RbNdMo2O8 (Pbcn): calculated and measured properties

Volume
- calculated, r²SCAN: 17 Å³/atom
- calculated, r2SCAN+rVV10: 16.44 Å³/atom
- expt.: 16.66 Å³/atom (diffraction)